DFT results

(110)-oriented La2RhPt surface (space group Pm-3m, #221) by DFT (r2SCAN) -> surface energy per unit area 0.8 J/m²
H-LaBO3 (space group P21/m) by r²SCAN+rVV10 -> volume 13 A^3/atom; vs experiment: volume = 12.86 Å³/atom (diffraction)